Calculated properties

| compound | space group | case | method | remark | highest-frequency Γ mode without LO–TO splitting [cm-1] | experiment |
|---|---|---|---|---|---|---|
| orthorhombic ordered Sn0.25Ge0.125Si0.625 | Pmm2 | - | PET-OMAD-S (machine-learned potential) | without LO-TO splitting | 462 | - |
| otavite (CdCO3) | R-3c | -2.4% biaxial strain in the (10-10) plane | PBE | without LO-TO splitting | 1370 | unstrained CdCO3 (R-3c): highest zone-centre phonon = 1393 cm⁻¹ (powder, Raman at ambient conditions) |
| gallium(II) sulfide | - | 2D form, +1% uniaxial strain in its plane, at right angles to a shortest lattice vector | RPBE | without LO-TO splitting | 345 | - |
| Ge3Si5 | Cm | +1.5% uniaxial strain along [100], other dimensions held | GFN1-xTB (tight binding) | without LO-TO splitting | 431 | - |